Computed values

Formula, Space group, Case, Functional, Remark, Result, expt.
Cu3Cd2AsO6, C2/m, -, MACE-MPA-0 (machine-learned potential), without LO-TO splitting, highest Γ-point phonon frequency 617 cm^-1, -
Co-Ir compound Co₇Ir, P4/mmm, -, HSE12, doubtful: the cell isn't fully relaxed, computed band-gap energy 0.0 eV, -
Pt-Ni-Ga compound Pt₄Ni₄Ga, I4/mmm, -, AM05, -, net spin moment 0.2 μB/atom, -
barium tin oxide Ba₃SnO₄, Amm2, -, DFT-LDA, -, conduction-band effective mass 1.13 m_e, -
half-Heusler YNiBi, F4̄3m, +2% biaxial strain parallel to (001), PET-OMat-S+D3(BJ) (machine-learned potential), -, softest optical mode frequency at q = 0 (negative if unstable) 139.6 cm^-1, -
Ni-Cu compound Ni₇Cu₂, P3̄1m, -, DFT (r2SCAN), -, bulk modulus B_0 204 GPa, -
CaCoS2O8, C2/m, -0.5% uniaxial strain along [100], DFT (PBEsol), -, max. atomic spin moment m_s 2.608 μ_B; strain energy 0.152 meV/atom; uniaxial stress σ (positive in tension) -0.350 GPa, -
hafnium zirconium carbide HfZrC₂, P6̄m2, -, revTPSS, -, mean density of states in a window of roughly ±0.4 eV centred on E_F 0.183 states/eV per atom, -
Ga5AlN2As4, Cm, -3% uniaxial strain along [001], MS-B86bl, -, computed band-gap energy 0.0 eV, -
Y-Cu-Zn-Ga compound Y₂CuZn₄Ga₃, P4̄m2, -, PET-OMat-S (machine-learned potential), -, softest optical mode frequency at q = 0 (negative if unstable) 47.79 cm^-1, -
zinc mercury vanadium oxide ZnHgV₂O₇, C2/m, "67% unlike-species pairs, C2 ordering", DFT (PBEsol), -, hole effective mass (harmonic mean over directions) 2.038 m_e; median optical excitation energy 5.100 eV; ΔE relative to the C2 ordered structure (100% unlike pairs) 1.330 meV/atom, -
cesium manganese chloride CsMnCl₃, Pm3̄m, -3% biaxial strain parallel to (001), PBEsol+SOC, -, max. atomic spin moment m_s 4.268 μ_B; maximum absolute local orbital moment 0.005 μ_B, -
C₁₈H₁₂Cl₄, P1̄, -, DFT-LDA, doubtful: it includes the strain energy of another functional's geometry, E_form -0.1 eV/atom, -
Sc2Pd3Ag, P4mm, -1% biaxial strain in the (001) plane, HLE17, -, mean density of states in a window of roughly ±0.2 eV centred on E_F 0.594 states/eV per atom, -
tin zirconium bromide SnZrBr₆, C2/m, -, r2SCAN+D3(BJ), -, bulk modulus B_0 18 GPa, -
VFe2Ni5, I4/mmm, -, DFT (r2SCAN), doubtful, softest optical mode frequency at q = 0 (negative if unstable) 122.2 cm^-1, -
Sc3CoGa3Ge2, P-62m, "+1.5% uniaxial strain along [1-100], other dimensions held", MS-B86bl, -, mean density of states in a window of roughly ±0.2 eV centred on E_F 0.303 states/eV per atom, -
HP1-SiS2, P21/c, -3.6% uniaxial strain along [001], HSE06+D3, -, computed smallest direct gap 4.532 eV; hole effective mass (harmonic mean over directions) 1.407 m_e; strain energy 5.249 meV/atom; uniaxial stress σ (positive in tension) -1.793 GPa, -
iron palladium silicide Fe₃Pd₄Si, I4/mmm, -, DFT (r2SCAN), not the ground state, net spin moment 0.0 μB/atom, -
In₆CN₂, C2/m, -, MACE-MPA-0 (machine-learned potential), -, isotropic shear modulus μ (Hill approximation) 20.62 GPa; Hill-averaged Young's modulus 56.43 GPa; polycrystalline Poisson's ratio ν (Hill average) 0.368; longitudinal sound velocity v_l (polycrystalline) 3.647 km s⁻¹; S-wave velocity of the polycrystalline material 1.664 km s⁻¹; θ_D from elastic constants 212.8 K, -
CuScTe2, P-4m2, -, r2SCAN+D3(BJ), -, conduction-band effective mass 0.91 m_e, -
PtAuO2, P2/m, -, DFT (PBEsol), -, mean density of states in a window of roughly ±0.2 eV centred on E_F 0.409 states/eV per atom; isotropic shear modulus μ (Hill approximation) 29.25 GPa; Hill-averaged Young's modulus 78.72 GPa; polycrystalline Poisson's ratio ν (Hill average) 0.346; longitudinal sound velocity v_l (polycrystalline) 3.137 km s⁻¹; S-wave velocity of the polycrystalline material 1.524 km s⁻¹, -
Li2ReBr6, P-31m, -, r2SCAN+rVV10, not the ground state; doubtful, conduction-band effective mass 2.29 m_e, -
copper cobalt selenide CuCoSe₂, P4̄m2, fixed MnCoSe₂ cell, r2SCAN+SOC, -, net spin moment 0.7 μB/atom, -
LuSb₂O₄Cl, P4/mmm, -, DFT (PBEsol), -, bulk modulus B_0 89 GPa, -
In5AuSb6, C222, -, HLE17, -, mean density of states in a window of roughly ±0.4 eV centred on E_F 0.432 states/eV per atom, -
TaWMo₄CuIr, Pmm2, +2% biaxial strain parallel to (010), HISS, -, computed band-gap energy 0.0 eV, -
vanadium boride V₃B₂, P4/mbm, -1.6% biaxial strain parallel to (001), SevenNet-l3i5 (machine-learned potential), -, strain energy 7.266 meV/atom; average of the two in-plane principal stresses (tension taken as positive) -7.366 GPa, -
gold scandium sulfide Au₅ScS₄, P1̄, -, PET-MAD-S 1.6 (machine-learned potential), -, cell volume per atom 21 A^3/atom, -
Rh3Cd2In, P4/mmm, -, DFT (r2SCAN), -, cell volume per atom 16 A^3/atom, -
NaCuSe, P63/mmc, -, DFT (r2SCAN), -, cell volume per atom 20 A^3/atom, NaCuSe (P4/nmm): volume 19.11 Å³/atom (diffraction)
VCo3Pd2, C2/m, -, PET-OMat-S (machine-learned potential), without LO-TO splitting, highest Γ-point phonon frequency 242 cm^-1, -